LaPtGaN in P4/nmm; GGA-PBEsol; volume 17.2 Å³ per atom
lanthanum sulfide chloride in P4/nmm; PET-OMat-S (machine-learned potential); volume 23.9 Å³ per atom [experimental value: LaSCl (Pbcm): volume = 28.01 Å³/atom (diffraction)]
CaCuSb in F4̄3m; PET-OMAD-S (machine-learned potential); volume 22.2 Å³ per atom [experimental value: CaCuSb (P63/mmc): volume = 23.29 Å³/atom (diffraction)]
tetragonal TiIr; optB88-vdW; volume 15.0 Å³ per atom [experimental value: volume = 15.21 Å³/atom (diffraction)]
zinc diarsenide in I4₁22; optB88-vdW; volume 22.7 Å³ per atom [experimental value: ZnAs2 (P21/c): volume = 23.29 Å³/atom (diffraction)]
LiAuS in Cmcm; r²SCAN; volume 22.3 Å³ per atom [experimental value: LiAuS (Fddd): volume = 18.69 Å³/atom (153 K, diffraction)]
AuCO₃ in R3̄c; r²SCAN; volume 11.8 Å³ per atom
RhAl₂Cu₂ in P4/m, 1 + 1 superlattice; GGA-PBEsol; volume 12.8 Å³ per atom
Pd₂AuSn in Fm3̄m; SCAN; volume 16.5 Å³ per atom
TiTa in Pmmn; GGA-PBEsol; volume 17.1 Å³ per atom
VSiO₂ in R3̄m; r²SCAN; volume 9.6 Å³ per atom
LaYN₂ in P4/nmm, 4 + 4 superlattice; r²SCAN; volume 16.7 Å³ per atom
BaSrLa₂N₂O₂ in R3m, 1 + 1 superlattice; GGA-PBEsol; volume 18.5 Å³ per atom
RbEuO₂ in R3̄m; MS-PBEl; volume 18.5 Å³ per atom [experimental value: volume = 17.98 Å³/atom (diffraction)]
Nb₂Mo₂C₃ in R3m, 4 + 4 superlattice; PET-OMAD-S (machine-learned potential); volume 11.7 Å³ per atom
Zr2PdAuGa2 in P-3m1, 2 + 2 superlattice; r²SCAN; volume 17.7 Å³ per atom